{"formula": "β-TeO2", "sg": "Pbca, #61", "case": "-3% biaxial strain in the (001) plane", "xc": "HSE06+D3", "theoretical min. direct gap [eV]": 3.343, "energy difference ΔE with respect to the unstrained lattice [meV/atom]": 8.309, "average in-plane stress (σxx + σyy)/2 (tensile > 0) [GPa]": -2.737, "experimental value": "unstrained TeO2 (Pbca): optical gap = 3.7 eV (optical absorption)"}
{"formula": "CaSr2Cl6", "sg": "Immm, #71", "xc": "rev-vdW-DF2", "mean atomic volume [Å^3/atom]": 26.9}
{"formula": "TiAgCu4Co2", "sg": "Pmm2, #25", "xc": "r2SCAN meta-GGA", "remark": "doubtful: it includes the strain energy of another functional's geometry", "enthalpy of formation [eV/atom]": 0.11}
{"formula": "Bi2SnGaAl", "sg": "I-4m2, #119", "xc": "PET-OMat-S (machine-learned potential)", "ΔE vs. P4/nmm order [meV/atom]": -0.190}